Calculated properties

CsCl-type ScRu
functional: DFT-PBEsol
volume: 15.9 Å³/atom
experimental value: volume = 16.43 Å³/atom (diffraction)

Ag3TaSe4 (#215)
functional: PET-MAD-S 1.6+D3(BJ) (machine-learned potential)
bulk modulus: 21 GPa